[r²SCAN] Y3Co2Sn3 [No. 12], -2.25% (001) biaxial strain: volume = 21.6 Å³ per atom
[PET-MAD-S 1.6+D3(BJ) (machine-learned potential)] BaLuLiTe3 [No. 11]: volume = 32.2 Å³ per atom
[WC] B3 BeSe, -2% (111) biaxial strain: volume = 16.4 Å³ per atom
[r²SCAN] Ir3Cu [No. 139]: volume = 13.7 Å³ per atom
[GGA-PBEsol] RbKAuP [No. 11]: volume = 28.8 Å³ per atom
[MS0] Ba3Lu2O6 [No. 139]: volume = 18.0 Å³ per atom
[SevenNet-0 (machine-learned potential)] Ag2Nb2SeS5 [Cm]: volume = 19.4 Å³ per atom
[r²SCAN+D3(BJ)-ATM] ordered LaCuAl0.5Ga2.5 [No. 38], under uniaxial strain of +1.2% in the [001] direction: volume = 19.0 Å³ per atom
[r²SCAN] Tl [No. 229]: volume = 30.0 Å³ per atom [experiment: volume = 29.25 Å³/atom (diffraction)]
[r²SCAN] Li2PdAl [F-43m]: volume = 14.0 Å³ per atom [experiment: volume = 13.72 Å³/atom (diffraction)]
[SevenNet-l3i5 (machine-learned potential)] AgAuGa2Se4 [I-4], +2.25% uniaxial strain along [100]: volume = 25.9 Å³ per atom
[HSE] Ti3V3Ir2 [No. 155]: volume = 14.3 Å³ per atom
[MACE-MPA-0 (machine-learned potential)] Al2Co [No. 141]: volume = 14.0 Å³ per atom
[rMS-RPBEl] RbMnBi [No. 129] (remark: not the ground state): volume = 37.1 Å³ per atom
[GGA-PBEsol] Ba2GeO2S2 [No. 11]: volume = 21.7 Å³ per atom
[SevenNet-0 (machine-learned potential)] Na2Cr2O7 [No. 12]: volume = 15.7 Å³ per atom [experiment: Na2Cr2O7 (P-1): volume = 14.51 Å³/atom (diffraction)]
[r²SCAN] Ag5Sn2 [No. 2]: volume = 19.4 Å³ per atom
[r²SCAN] Ir3CuAl4 [No. 10]: volume = 13.6 Å³ per atom
[BEEF-vdW] Ti3Cu4 [I4/mmm]: volume = 14.2 Å³ per atom [experiment: volume = 13.86 Å³/atom (diffraction)]
[GGA-PBEsol] HfV2C2 [No. 71]: volume = 11.8 Å³ per atom
[mBEEF] PdSe2 [No. 205]: volume = 20.0 Å³ per atom [experiment: PdSe2 (Pbca): volume = 21.20 Å³/atom (diffraction)]
[GGA-PBEsol] La3Pd2Ge4 [No. 12]: volume = 22.4 Å³ per atom
[PET-OMat-S (machine-learned potential)] CrPd3 [I4/mmm]: volume = 14.9 Å³ per atom
[HSE06+D3] C4H8I4Sn [No. 114], +1.5% (110) biaxial strain: volume = 20.1 Å³ per atom [experiment: unstrained C4H8I4Sn (P-421c): volume = 19.25 Å³/atom (298 K, diffraction)]